Simulation summary

- Ba4La2Co6O13 (Fmmm): PBE+U atomic volume 15.2 Å^3/atom
- C2 Hf3 N2 Zr1 (I4/mmm), -2.25% biaxial strain in the (001) plane: SevenNet-0 (machine-learned potential) atomic volume 11.9 Å^3/atom
- hexagonal YPO4 (P6222): PBEsol atomic volume 14.1 Å^3/atom [experiment: YPO4 (I41/amd): volume = 11.94 Å³/atom (diffraction)]
- Fe1 Sb3 Tm1 (Pbcm): PBE atomic volume 22.5 Å^3/atom
- Co1 Ge2 Ru3 Si2 (Pm): PBEsol atomic volume 13.5 Å^3/atom
- Ta1 V2 W3 (Cmmm), +0.75% uniaxial strain along [100]: PET-OMat-S (machine-learned potential) atomic volume 15.6 Å^3/atom
- Ga2 In1 N5 Sc2 (R-3m): LAK atomic volume 11.1 Å^3/atom
- Hf1 O5 W1 (I4mm), at 3 GPa: PW91 atomic volume 19.2 Å^3/atom
- NbFeSb (niobium iron antimonide) (F-43m): PBEsol atomic volume 17.0 Å^3/atom
- Mg1 O6 Re1 Sr2 (Fm-3m), at 5 GPa: PET-OMat-S (machine-learned potential) atomic volume 12.2 Å^3/atom [experiment: Mg1 O6 Re1 Sr2 (I4/mmm) at ambient pressure: volume = 12.30 Å³/atom (diffraction)]
- Cd2 Pb1 S3 (Imm2): MACE-MPA-0 (machine-learned potential) atomic volume 29.2 Å^3/atom
- rock salt thallium chloride (Fm-3m): MACE-MPA-0 (machine-learned potential) atomic volume 35.0 Å^3/atom [experiment: TlCl (Pm-3m): volume = 29.68 Å³/atom (diffraction)]
- B1 rubidium iodide, at 1.5 GPa: r2SCAN atomic volume 45.7 Å^3/atom [experiment: RbI (Fm-3m) at ambient pressure: volume = 49.21 Å³/atom (diffraction)]
- anatase-type zirconia (I4₁/amd): CHGNet 0.3.0 (machine-learned potential) atomic volume 14.9 Å^3/atom [experiment: ZrO2 (P21/c): volume = 11.74 Å³/atom (diffraction)]
- BaZn2B2 (I4/mmm): PET-OMat-S (machine-learned potential) atomic volume 17.4 Å^3/atom
- ordered Sn₀.₅Ge₀.₂₅Si₀.₂₅ (P3m1): PBEsol atomic volume 27.6 Å^3/atom